- Sr2SnSiN4 [I-4]: evGW0 from r²SCAN evGW0 direct band gap 4.16 eV
- LaGeTaO6 [P312]: evGW0 from r²SCAN evGW0 direct band gap 6.12 eV
- CsRb5Mg5Br2Cl14 [I4mm]: evGW0 from r²SCAN evGW0 direct band gap 7.88 eV
- AlS (aluminum monosulfide) [P63/mmc]: evGW0 from r²SCAN evGW0 direct band gap 3.91 eV
- calcite-type GaBO3 [R-3c]: evGW0 from r²SCAN evGW0 direct band gap 7.58 eV
- Sr2PtO4 [Pbca]: evGW0 from r²SCAN evGW0 direct band gap 2.33 eV
- GaAl3Te6 [P-1]: evGW0 from r²SCAN evGW0 direct band gap 3.04 eV
- ordered In0.5Al0.5S [P63mc]: evGW0 from r²SCAN evGW0 direct band gap 3.18 eV
- NaInS2 [R-3m]: evGW0 from r²SCAN evGW0 direct band gap 3.69 eV
- Ca3(PO4)2 [R-3m]: evGW0 from r²SCAN evGW0 direct band gap 9.34 eV
- LaScS3 [Pnma]: evGW0 from r²SCAN evGW0 direct band gap 3.79 eV
- Mg3SiO [C2/c]: evGW0 from r²SCAN evGW0 direct band gap 1.57 eV
- Zn3(BO3)2 (zinc orthoborate) [R3c]: evGW0 from r²SCAN evGW0 direct band gap 5.97 eV
- Ca2BeZn3P4 [P-3m1]: evGW0 from r²SCAN evGW0 direct band gap 1.77 eV
- α-Ga2O3 [R-3c]: evGW0 from r²SCAN evGW0 direct band gap 5.74 eV; vs expt.: smallest direct gap 5.32 eV (corundum)
- AlSi3C3N [P3m1]: evGW0 from r²SCAN evGW0 direct band gap 5.40 eV
- GeF2 [P212121]: evGW0 from r²SCAN evGW0 direct band gap 7.51 eV
- TlInS2 (thallium indium disulfide) [C2/c]: evGW0 from r²SCAN evGW0 direct band gap 2.71 eV; vs expt.: smallest direct gap 2.58 eV (layered, 10 K, absorption and reflection spectroscopy)
- LaTaO4 (lanthanum tantalate) [C2/c]: evGW0 from r²SCAN evGW0 direct band gap 6.77 eV
- Ba2GaNbO6 [Fm-3m]: evGW0 from r²SCAN evGW0 direct band gap 5.38 eV
- ordered Na0.4Li1.6O [I4/mmm]: evGW0 from r²SCAN evGW0 direct band gap 7.90 eV